First-principles data

PBE run on AlInO6Sc2 (Cm) finished: CBM effective mass = 0.40 m_0
MS2 run on InN finished: average volume per atom = 15.7 Å³ per atom; vs measured: volume = 15.39 Å³/atom (diffraction)